Calculated properties

IrPd2NiGe2 in P4/nmm, (100) surface, 5.6 Å film; DFT (PBE); work function 4.78 eV
ZrNbMo2S8 in P3m1, Fe substituting for Mo (site 2 of 2), 1 in 6; MACE-MPA-0 (machine-learned potential) (remark: doubtful: it includes the strain energy of another functional's geometry); substitution energy 2.45 eV
Hf3MoN6W2 in P-62m, hexagonal; DFT (PBEsol); density of states within about 0.4 eV of the Fermi level 0.401 states/eV per atom; energy of mixing from HfWN2 and HfMoN2 in the P-6m2 structure -1.958 meV/atom
Al3Pt2 in P-3m1, trigonal, neutral vacant Al site (11-fold site), 30-atom cell, Pt-rich growth conditions; SevenNet-0 (machine-learned potential); defect formation energy -0.02 eV
gallium arsenide in P3m1, trigonal, Al substituting for Ga, 1-in-18 replacement; DFT (PBEsol); lattice constant a 4.012 Å; lattice constant c 6.602 Å; mean distance from the doped site to its 4 nearest neighbours 2.458 Å; change in volume per atom 0.024 %
magnesium aluminate spinel; RPBE; volume 9.9 Å³ per atom [expt.: volume 9.87 Å³/atom (diffraction)]
Br2CdCl2Zn in Cm, monoclinic; PET-OMAD-S+D3(BJ) (machine-learned potential); shear modulus (Hill average) 12.95 GPa; Young's modulus (Hill average) 33.52 GPa; Poisson's ratio (Hill average) 0.294
thortveitite-type yttrium disilicate; r2SCAN meta-GGA; calculated band gap 5.46 eV